DFT results

## orthorhombic WTiO4 (Cmmm)
PET-MAD-S 1.6 (machine-learned potential) results
lowest optical phonon at the zone centre (negative if imaginary): 108.6 cm⁻¹

## trigonal In5GaPAs5 (P3m1), -0.75% biaxial strain in the (0001) plane
PBEsol results
lattice constant a: 4.201 Å
lattice constant c: 20.86 Å
density: 5.464 g/cm³
mean distance to the nearest neighbour: 2.559 Å
shortest distance from P to its first shell of neighbours: 2.542 Å
longest distance from P to its first shell of neighbours: 2.564 Å

## trigonal ordered HgS0.5Se0.5 (P3m1)
PET-MAD-S 1.6 (machine-learned potential) results
shear modulus (Hill average): 14.01 GPa
Young's modulus (Hill average): 38.42 GPa
elastic constant C11: 68.53 GPa
elastic constant C12: 42.59 GPa
elastic constant C13: 35.57 GPa
elastic constant C33: 83.33 GPa

## α-gallium orthophosphate (P3_121), at 16 GPa
PBE results
theoretical band gap: 4.66 eV
expt.: GaPO4 (P3121) at ambient pressure: band gap = 7.1 eV

## trigonal Y3Si2I (P-3m1)
PBEsol results
volume: 26.2 Å³ per atom

## tetragonal BaSrHfTiO6 (P4/nmm)
HSE06 results
theoretical smallest direct gap: 3.333 eV

## monoclinic Mg4AgBi2Sb3 (Pm)
PBE results
mean distance from the Ag site to its 4 nearest neighbours: 3.015 Å

## corundum-type indium(III) oxide
SevenNet-l3i5 (machine-learned potential) results
formation energy: -1.56 eV per atom
expt.: formation enthalpy = -925.92 kJ/mol (α, 298 K)

## monoclinic Ga5SbSe4Te5 (Cm)
MACE-MPA-0 (machine-learned potential) results
remark: doubtful: it relaxed to a cell whose proportions differ from the given one's by over 8%; without LO-TO splitting
highest zone-center phonon: 231 cm⁻¹

## tetragonal RbKNb2O6 (P4/mmm), -1.6% uniaxial strain along [001]
PBE results
remark: doubtful
hole mass (harmonic mean over directions): 1.509 m_e

## rhombohedral ordered Ge0.125Si0.875 (R3m), -1% biaxial strain in the (0001) plane
CHGNet 0.3.0 (machine-learned potential) results
energy relative to the unstrained cell: 1.524 meV/atom
mean in-plane stress, positive in tension: -1.368 GPa

## AgO4I (I-42m), +2% biaxial strain in the (001) plane
r2SCAN+rVV10 results
volume: 15.5 Å³ per atom
expt.: unstrained AgO4I (I41/a): volume = 14.51 Å³/atom (diffraction)

## orthorhombic FeCoPtNi (Pmmm), +0.8% uniaxial strain along [001]
PBEsol results
longest distance from Co to its first shell of neighbours: 2.584 Å

## 15R-ZnS (R3m)
PBEsol results
formation energy: -0.82 eV per atom
expt.: ZnS (phase not stated): formation enthalpy = -48.5 kcal/mol (298 K)

## YLuF6 (P2/m)
r2SCAN results
remark: without LO-TO splitting
highest zone-center phonon: 468 cm⁻¹

## B1 cadmium sulphide
PBE+D3 results
volume: 20.2 Å³ per atom
expt.: CdS (F-43m): volume = 24.81 Å³/atom (diffraction)

## BaSrZr2O6 (Amm2), +1.5% uniaxial strain along [010]
PBEsol results
theoretical smallest direct gap: 3.451 eV

## D022 TaAl3 (I4/mmm)
PBEsol results
density of states within about 0.2 eV of the Fermi level: 0.157 states/eV per atom
mean Fermi velocity: 3.432 10⁵ m/s

## cubic KSrHfBiO6 (F-43m), -1.5% biaxial strain in the (111) plane
PBE results
energy relative to the unstrained cell: 5.264 meV/atom
mean in-plane stress, positive in tension: -3.810 GPa

## quartz-type BPO4 (P3121)
mBJ results
theoretical smallest direct gap: 9.916 eV

## tetragonal Cr3Mn3Zn2C2 (P-4m2), -0.75% biaxial strain in the (110) plane
PBE results
volume: 11.5 Å³ per atom

## monoclinic Sc2Ga3BN6 (Cm)
PBE results
hole mass (harmonic mean over directions): 0.666 m_e

## cubic palladium diselenide, -1.5% biaxial strain in the (111) plane, other dimensions held
MACE-MPA-0 (machine-learned potential) results
energy relative to the unstrained cell: 4.655 meV/atom
mean in-plane stress, positive in tension: -2.556 GPa

## monoclinic In2GeSiO7 (Cm), -1.5% uniaxial strain along [100]
PBEsol results
volume: 12.4 Å³ per atom

## trigonal Mo3ReS6Se2 (P3m1)
r2SCAN results
remark: doubtful
density of states within about 0.4 eV of the Fermi level: 0.217 states/eV per atom
spin polarisation near the Fermi level: 43.59 %

## wurtzite CdSe (P63mc), +3% uniaxial strain along [0001]
HSE06@PBE results
theoretical smallest direct gap: 1.326 eV
expt.: unstrained CdSe (P63mc): band gap = 1.8 eV (295 K)

## Ta4NbVN6 (P-6), at 2.5 GPa
PBEsol results
density of states within about 0.4 eV of the Fermi level: 0.190 states/eV per atom

## tetragonal PbSi4Ge5 (I-4m2)
SevenNet-0 (machine-learned potential) results
remark: without LO-TO splitting
highest zone-center phonon: 343 cm⁻¹

## orthorhombic SmCr2GeC (Cmcm)
PBE results
lattice constant a: 3.773 Å
lattice constant b: 10.63 Å
lattice constant c: 7.441 Å

## HgCd2STe2 (P3m1)
PBE results
formation energy: -0.37 eV per atom

## orthorhombic indium vanadate (Cmmm)
HSEsol results
theoretical band gap: 1.99 eV

## trigonal MgCdZn2O4 (P3m1), P3m1 order with 10% unlike pairs
PBEsol results
remark: doubtful: the gap is so narrow that the bands may be crossed or inverted
theoretical band gap: 0.03 eV